* calcium wolframate (#88): r2SCAN implicit (volume expansion) part of the temperature derivative of the energy gap at 300 K 0.02 meV/K, lattice expansion contribution to the zero-point renormalization of the band gap 5 meV, thermal expansion contribution to the band gap renormalization at 300 K (including zero-point expansion) 9 meV
* SrSi2O5 (Cmce): r2SCAN implicit (volume expansion) part of the temperature derivative of the energy gap at 300 K -0.06 meV/K, lattice expansion contribution to the zero-point renormalization of the band gap -31 meV, thermal expansion contribution to the band gap renormalization at 300 K (including zero-point expansion) -40 meV
* lithium nitridovanadate (#137): r2SCAN dE_g/dT at 300 K -0.41 meV/K, energy gap shift due to zero-point motion -405 meV, E$_{g}$(300 K) − E$_{g}$(static lattice) -463 meV, ΔE$_{g}$ (0 K → 300 K) -58 meV, mean ε$_{∞}$ 4.60
* boron subphosphide (#166): r2SCAN dE_g/dT at 300 K -0.20 meV/K, energy gap shift due to zero-point motion -174 meV, E$_{g}$(300 K) − E$_{g}$(static lattice) -198 meV, ΔE$_{g}$ (0 K → 300 K) -24 meV, mean ε$_{∞}$ 7.30
* HP-clinoenstatite magnesium metasilicate: r2SCAN (∂E$_{g}$/∂T)_V at 300 K -0.75 meV/K, constant-volume zero-point band-gap renormalisation -739 meV, fixed-lattice el-ph ΔE$_{g}$(300 K) including ZPR -843 meV
* Ruddlesden-Popper Ba2SnO4 (I4/mmm): r2SCAN dE_g/dT at 300 K -1.10 meV/K, energy gap shift due to zero-point motion -476 meV, E$_{g}$(300 K) − E$_{g}$(static lattice) -667 meV, ΔE$_{g}$ (0 K → 300 K) -191 meV, mean ε$_{∞}$ 4.00
* AZTS (#82): r2SCAN dE_g/dT at 300 K -0.14 meV/K, energy gap shift due to zero-point motion -76 meV, E$_{g}$(300 K) − E$_{g}$(static lattice) -85 meV, ΔE$_{g}$ (0 K → 300 K) -9 meV, mean ε$_{∞}$ 6.80
* Ga$_{4}$AsP$_{3}$ (#215): r2SCAN dE_g/dT at 300 K -0.33 meV/K, energy gap shift due to zero-point motion -56 meV, E$_{g}$(300 K) − E$_{g}$(static lattice) -123 meV, ΔE$_{g}$ (0 K → 300 K) -67 meV, mean ε$_{∞}$ 9.80
* Cd4TeSe3 (Pmm2): r2SCAN implicit (volume expansion) part of the temperature derivative of the energy gap at 300 K -0.02 meV/K, lattice expansion contribution to the zero-point renormalization of the band gap -7 meV, thermal expansion contribution to the band gap renormalization at 300 K (including zero-point expansion) -7 meV
* tetragonal strontium titanium trioxide: r2SCAN (∂E$_{g}$/∂T)_V at 300 K 0.23 meV/K, constant-volume zero-point band-gap renormalisation -370 meV, fixed-lattice el-ph ΔE$_{g}$(300 K) including ZPR -291 meV
* X1 phase yttrium oxyorthosilicate: r2SCAN dE_g/dT at 300 K -1.00 meV/K, energy gap shift due to zero-point motion -694 meV, E$_{g}$(300 K) − E$_{g}$(static lattice) -849 meV, ΔE$_{g}$ (0 K → 300 K) -155 meV, mean ε$_{∞}$ 3.50; vs experimental value: Y2SiO5 (C2/c): electronic permittivity = 3.16 (greatest principal value, infrared generalized ellipsometry)
* CdCu$_{2}$GeSe$_{3}$S (#8): r2SCAN (∂E$_{g}$/∂T)_V at 300 K -0.02 meV/K, constant-volume zero-point band-gap renormalisation -23 meV, fixed-lattice el-ph ΔE$_{g}$(300 K) including ZPR -21 meV
* AgAlTe2 (I-42d): r2SCAN (∂E$_{g}$/∂T)_V at 300 K -0.23 meV/K, constant-volume zero-point band-gap renormalisation -41 meV, fixed-lattice el-ph ΔE$_{g}$(300 K) including ZPR -90 meV
* orthorhombic strontium hafnium oxide (#62): r2SCAN (∂E$_{g}$/∂T)_V at 300 K -0.56 meV/K, constant-volume zero-point band-gap renormalisation -628 meV, fixed-lattice el-ph ΔE$_{g}$(300 K) including ZPR -719 meV
* Ga$_{7}$InAs$_{8}$ (#216): r2SCAN implicit (volume expansion) part of the temperature derivative of the energy gap at 300 K -0.12 meV/K, lattice expansion contribution to the zero-point renormalization of the band gap -27 meV, thermal expansion contribution to the band gap renormalization at 300 K (including zero-point expansion) -45 meV
* Al$_{2}$GaAs$_{3}$ (#9): r2SCAN (∂E$_{g}$/∂T)_V at 300 K -0.38 meV/K, constant-volume zero-point band-gap renormalisation -68 meV, fixed-lattice el-ph ΔE$_{g}$(300 K) including ZPR -145 meV
* Ba2InTaO6 (Fm-3m): r2SCAN (∂E$_{g}$/∂T)_V at 300 K -0.78 meV/K, constant-volume zero-point band-gap renormalisation -572 meV, fixed-lattice el-ph ΔE$_{g}$(300 K) including ZPR -702 meV
* CuBe2GaSe4 (I-42m): r2SCAN dE_g/dT at 300 K -0.37 meV/K, energy gap shift due to zero-point motion -96 meV, E$_{g}$(300 K) − E$_{g}$(static lattice) -167 meV, ΔE$_{g}$ (0 K → 300 K) -71 meV, mean ε$_{∞}$ 7.00
* BaSi7P10 (P1): r2SCAN (∂E$_{g}$/∂T)_V at 300 K -0.37 meV/K, constant-volume zero-point band-gap renormalisation -89 meV, fixed-lattice el-ph ΔE$_{g}$(300 K) including ZPR -160 meV
* AlGa$_{3}$N$_{4}$ (#6): r2SCAN dE_g/dT at 300 K -0.41 meV/K, energy gap shift due to zero-point motion -285 meV, E$_{g}$(300 K) − E$_{g}$(static lattice) -348 meV, ΔE$_{g}$ (0 K → 300 K) -63 meV, mean ε$_{∞}$ 5.10
* stannous selenide (#11): r2SCAN (remark: The slope is steeper than 3 meV/K, far beyond any that we have tested, so it's doubtful; By 300 K the gap moves by over half of itself, which is too much for a theory of second order) (∂E$_{g}$/∂T)_V at 300 K -4.99 meV/K, constant-volume zero-point band-gap renormalisation -219 meV, fixed-lattice el-ph ΔE$_{g}$(300 K) including ZPR -1536 meV
* Hf3ZrO8 (P-1): r2SCAN (∂E$_{g}$/∂T)_V at 300 K -0.48 meV/K, constant-volume zero-point band-gap renormalisation -482 meV, fixed-lattice el-ph ΔE$_{g}$(300 K) including ZPR -554 meV
* α-Ga$_{4}$GeO$_{8}$: r2SCAN (∂E$_{g}$/∂T)_V at 300 K -0.65 meV/K, constant-volume zero-point band-gap renormalisation -522 meV, fixed-lattice el-ph ΔE$_{g}$(300 K) including ZPR -626 meV
* Al$_{2}$GaCu$_{3}$Se$_{6}$ (#5): r2SCAN implicit (volume expansion) part of the temperature derivative of the energy gap at 300 K -0.13 meV/K, lattice expansion contribution to the zero-point renormalization of the band gap -26 meV, thermal expansion contribution to the band gap renormalization at 300 K (including zero-point expansion) -48 meV